1. CuAu-ordered InGaSb2 (P-4m2): PET-OMat-S (machine-learned potential) ΘD (elastic) 205.0 K
2. Al5 Rh2 (P63/mmc), neutral vacant aluminum site (Va_{Al}) (next to 4 Al and 3 Rh), 28-atom simulation cell: revPBE mean density of states in a window of roughly ±0.4 eV centred on EF 0.319 states/eV per atom
3. (110) low-cristobalite gallium phosphate surface, 14.5-Å-thick slab: HSE06@PBE calculated smallest direct gap 6.420 eV [experiment: bulk GaPO4 (P3121): band gap = 7.1 eV]
4. KPt2S3 (R-3m), neutral Pt-on-S antisite, 24-atom cell, from the pure elements: r²SCAN defect formation enthalpy ΔHf 2.67 eV
5. O9 Pb3 Sn1 Ti2 (P1), neutral vacant lead site (Va_{Pb}) (3-fold site), relative to the pure elements, supercell of 45 atoms: r²SCAN+rVV10 defect formation enthalpy ΔHf 4.80 eV
6. Zr2NbC2N (P-3m1): PET-OMAD-S (machine-learned potential) volume 11.8 Å³/atom
7. ordered KIn0.5Al0.5 (I-4m2): r²SCAN+rVV10 mean density of states in a window of roughly ±0.4 eV centred on EF 0.093 states/eV per atom
8. BiSbSeTe2 (R3m), I substituting for Te (next to 3 Bi), under +1.5% of biaxial strain in the (0001) plane, 7.14% I: PBE+D3(BJ) lattice parameter a 4.306 Å, cell length c 29.06 Å, average of the 3 shortest interatomic distances from the doping site 3.220 Å, change in average atomic volume 0.103 %
9. B1 In1 N2 (P3m1): HSE06@PBE calculated electronic band gap 1.88 eV
10. MoSeTe (Pmn21): PET-MAD-S 1.6+D3(BJ) (machine-learned potential) E_form -0.45 eV per atom
11. Ag1 O8 W2 Y1 (C2/m): PBE0 calculated electronic band gap 5.19 eV
12. C2 Si1 Zr1 (R3m), nitrogen-for-carbon substitution (N_{C}) (next to 1 Si), ε_biaxial = +3.6%, strain plane (0001) in the ordered-cell basis, doping level 1/14: GGA-PBE (remark: doubtful: it includes the strain energy of another functional's geometry) substitution energy -2.12 eV
13. ordered SrAl1.5In0.5S4 (Pm): WC (remark: doubtful) electron effective mass 1.20 m₀
14. cadmium chloride (CdCl2) (R-3m), sheet, 2 monolayers: LAK calculated electronic band gap 4.69 eV [experiment: bulk CdCl2 (R-3m): band gap = 6.4 eV (single crystal, near-normal-incidence reflectance)]
15. ordered Cd0.25Zn0.75S0.5Se0.5 (P3m1), neutral vacant cadmium site (Va_{Cd}), 32-atom simulation cell: GGA-PBE mean outward displacement of first-shell atoms from the defect site -0.160 Å, maximum host-atom displacement 0.174 Å
16. titanium dioxide (TiO2), (001) film, ca. 9 Å thick: GGA-PBEsol conduction band minimum below the vacuum level 4.00 eV